PBEsol predicts that MoRh2 (space group Cmcm) has a DOS near EF (about ±0.2 eV) of 0.884 states/eV per atom, a Voigt–Reuss–Hill shear modulus of 154.4 GPa, a VRH-averaged elastic modulus E of 395.6 GPa, a direction-averaged ωp of 4.792 eV, an orientationally averaged ρλ figure of merit of 8.928 10⁻¹⁶ Ω m² and a Poisson's ratio (Hill) of 0.281.
HSE06 gives Zn2HgS3 (space group Imm2, No. 44) a calculated smallest direct gap of 2.136 eV.
AM05 gives AlCu (space group P6/mmm) (+2.4% uniaxial strain along [1-100], other dimensions held) a DOS near EF (about ±0.2 eV) of 0.309 states/eV per atom and a σ_uniaxial (tensile > 0) of 4.493 GPa.
r2SCAN gives ZrHf3O8 (space group P-43m, No. 215) an E_form of -3.7 eV per atom.
PBEsol gives Ca4KSb3 (space group P4/mmm, No. 123) an E_form of -0.8 eV per atom.
r2SCAN predicts that Al5Sb2As3 (space group Cm, No. 8) has a V/N of 25 Å³/atom.
AM05 predicts that InSc4AlN6 (space group P3m1, No. 156) has a calculated smallest direct gap of 1.104 eV.
PBEsol predicts that Ga2MgSe2Te2 (space group C2, No. 5) (biaxial ε∥ = -1%, (100) plane) has an E_strain of 0.902 meV atom⁻¹ and a mean in-plane stress σ∥ (positive = tensile) of -0.522 GPa.
HSE06 predicts that Ca2GeSe3 (space group P-3m1) has a V/N of 25 Å³/atom.
PBEsol+SOC predicts that Co2SrGeP (space group I4mm, No. 107) has a DOS near EF (about ±0.2 eV) of 0.572 states/eV per atom.
r2SCAN gives ErPtBi (space group F-43m) (remark: doubtful: the differences between the cells may be largely numerical noise or rounding) a DOS near EF (about ±0.2 eV) of 2.413 states/eV per atom, a Fermi-surface average of vF of 0.367 10⁵ m/s and a near-EF spin polarization of -96.58 %.
LDA predicts that Ni4CaSiP2 (space group P4/mmm, No. 123) has a V/N of 13 Å³/atom.
PBEsol predicts that MgPb3S3Se (space group R3m, No. 160) has an orientationally averaged effective hole mass (harmonic average) of 0.182 mₑ.
r2SCAN gives InB4PAs4 (space group I-4, No. 82) a volumetric mass density of 5.233 g/cm^3, an average nearest-neighbor distance ⟨dNN⟩ of 2.106 Å, a lattice parameter along the a axis of 7.867 Å, a c-axis lattice parameter of 5.012 Å and an average distance d_avg from As to the 3 nearest atoms of 2.116 Å.
In experiments on unstrained Ge (Fd-3m), the volume is 22.64 Å³/atom (298 K, diffraction). PBEsol gives lonsdaleite germanium (+1% axial strain in the [1-100] direction) a V/N of 23 Å³/atom.
rVV10 predicts that NiPd4 (space group Immm, No. 71) has a DOS near EF (about ±0.2 eV) of 1.614 states/eV per atom, a near-EF spin polarization of -60.74 % and a highest spin magnetic moment among all atomic sites of 0.929 μB.
mBEEF predicts that BiScBa2O6 (space group R-3, No. 148) (biaxial ε∥ = +1%, (0001) plane) has an E_strain of 2.138 meV atom⁻¹ and a mean in-plane stress σ∥ (positive = tensile) of 2.529 GPa.
PBEsol gives AgCs5Cl4 (space group I4/mmm, No. 139) (-1.6% axial strain in the [001] direction) a V/N of 42 Å³/atom.
LDA predicts that AuNiTi2 (space group P4mm, No. 99) (remark: without LO-TO splitting) has a maximum zone-center phonon frequency (no LO-TO splitting) of 309 1/cm.
r2SCAN gives AgCaI2Br (space group C2, No. 5) an E_form of -1.4 eV per atom.
r2SCAN predicts that YInSi2O7 (space group C2) has an orientationally averaged effective hole mass (harmonic average) of 2.506 mₑ and a maximum phonon frequency at Γ (simulation cell) of 1078 1/cm.
MS-B86bl predicts that 2H-CuYO2 (-1.6% axial strain in the [0001] direction) has an E_strain of 3.657 meV atom⁻¹ and a σ_uniaxial (tensile > 0) of -3.025 GPa.
r2SCAN predicts that molybdenum(VI) sulfide (MoS3) (space group Pbcn, No. 60) (remark: doubtful) has a minimum optical phonon frequency ω_min at the Γ point (imaginary modes negative) of 22.90 1/cm.
PET-MAD-S 1.6 (machine-learned potential) predicts that PbGe2Br6 (space group C2/m, No. 12) has a bulk modulus K of 3 GPa.
r2SCAN predicts that BaPt2As (space group I-42d) (at 1.5 GPa) has a lattice parameter along the a axis of 5.183 Å, a c-axis lattice parameter of 16.14 Å, a volumetric mass density of 9.227 g/cm^3, an average nearest-neighbor distance ⟨dNN⟩ of 2.663 Å, a minimum first-shell distance around As of 2.401 Å and a first-shell As bond distance (max.) of 2.401 Å.
BEEF-vdW gives Cu2STe (space group R3m, No. 160) an E_form of -0.1 eV per atom.
PET-OMat-S (machine-learned potential) gives Zn3MgO4 (space group Pmm2, No. 25) a V/N of 12 Å³/atom.
r2SCAN gives Rb2KTlBr4 (space group P2/m) a minimum optical phonon frequency ω_min at the Γ point (imaginary modes negative) of 29.17 1/cm, an orientationally averaged electronic relative permittivity εr,∞ of 2.814 and a direction-averaged n(0) of 1.677.
HSE06 gives Al3In2P2Sb3 (space group R3m, No. 160) a V/N of 28 Å³/atom.
BEEF-vdW predicts that CoNbSi (space group F-43m, No. 216) (uniaxial ε_[111] = +4.5%, ε⊥ = 0) has an E_strain of 27.38 meV atom⁻¹ and a σ_uniaxial (tensile > 0) of 12.94 GPa.
r2SCAN+D4 predicts that Cd2Rb2F4BrCl (space group I4mm, No. 107) (remark: without LO-TO splitting) has a maximum zone-center phonon frequency (no LO-TO splitting) of 430 1/cm.
As measured, unstrained CaSiO3 (phase not stated) has a refractive index of 1.63 (powder). As measured, unstrained CaSiO3 (wollastonite, P-1) has a size of the birefringence of 0.014 (single crystal, at 589 nm). r2SCAN predicts that cubic monocalcium silicate perovskite (uniaxial ε_[001] = +2%, ε⊥ = 0) has a minimum optical phonon frequency ω_min at the Γ point (imaginary modes negative) of 208.9 1/cm, an orientationally averaged electronic relative permittivity εr,∞ of 3.559, a direction-averaged n(0) of 1.887 and a linear birefringence (e-ray index minus o-ray index) of 0.008.